First-principles data

Crystal	Symmetry	System	Functional	Result	measured
B2 AgMg	Pm-3m, No. 221	-	GGA-PBEsol	near-Fermi-level density of states (DOS, window half-width ≈ 0.2 eV) 0.280 states/eV per atom; mean carrier speed at the Fermi energy 12.72 10⁵ m/s	-
(110)-oriented Heusler AlNbRu2 surface	-	film thickness 6.6 Å	GGA-PBE	near-Fermi-level density of states (DOS, window half-width ≈ 0.2 eV) 0.805 states/eV per atom	-
(110)-oriented Al2CoNi surface	P4/mmm, No. 123	film thickness 5.9 Å	DFT-LDA	near-Fermi-level density of states (DOS, window half-width ≈ 0.2 eV) 0.596 states/eV per atom	-
manganese monogermanide	P2_13, No. 198	-	rSCAN	near-Fermi-level density of states (DOS, window half-width ≈ 0.2 eV) 0.387 states/eV per atom; spin polarization near EF -18.21 %; largest on-site spin moment 2.429 μ_B	ordered moment = 1.83 μB (B20 cubic, for Mn, 10 K, neutron powder diffraction)